DFT results

Sr-Mg-Cu compound Sr6MgCu22 [Fm-3m]
functional: r2SCAN
bulk modulus B: 60 GPa

Sr3Ga2V3O12 (strontium gallium vanadium oxide) [Ia-3d]
functional: r2SCAN
density: 4.88 g/cm3
energy relative to competing phases: 93 meV per atom
cohesive energy (E_coh): 5.67 eV per atom

Y-Ir compound Y7Ir6 [R-3m]
functional: r2SCAN
weighted surface energy of the Wulff shape: 1.31 J/m2
fraction of the Wulff shape covered by the predominant {hkl} family: 38 %
flatness of the minimum-surface-energy crystal shape: 1.36
elongation of the Wulff shape: 1
sphericity of the equilibrium crystal shape: 0.90
nanoparticle formation energy (size 5 nm): -0.640 eV per atom

Ni2IrPt2 [I4mm], (105) surface
functional: r2SCAN
energy of fluorine adsorption with the regularized-restored SCAN (r²SCAN) functional: -0.29 eV

Mn-Ni-Al compound MnNiAl2 [P4/mmm]
functional: r2SCAN
total magnetic moment per atom: 0.71 Bohr magnetons per atom
measured: Ni0.5Mn0.5Al (alloy, Pm-3m): saturation moment per atom = 0.385 μB (4 K, vibrating sample magnetometry)

Co17Ni12 [I-43m]
functional: r2SCAN
total magnetic moment per atom: 1.38 Bohr magnetons per atom

Er3O4I [P4/mmm]
functional: HSE06
remark: 4f levels left out
theoretical smallest valence-to-conduction band separation at the same k-point: 2.81 eV
theoretical electronic band gap Eg with SOC included: 2.83 eV

Nb3GaSi5 (niobium gallium silicide) [P3121], (03-32) facet
functional: r2SCAN
surface energy σ: 2.14 J/m2

LaPr3Ga4O12 (lanthanum praseodymium gallium oxide) [Pm]
functional: r2SCAN
formation energy: -2.92 eV per atom

CuIr15O36 (copper iridium oxide) [P2/m]
functional: r2SCAN
modulus of elasticity in shear: 62 GPa
elastic modulus: 166 GPa

In3W4Se11 (indium tungsten selenide) [P321]
functional: HSE06
theoretical smallest valence-to-conduction band separation at the same k-point: 1.59 eV
theoretical electronic band gap Eg with SOC included: 1.44 eV

Li4Co2Al5 [Cmcm]
functional: r2SCAN
modulus of elasticity in shear: 50 GPa
elastic modulus: 115 GPa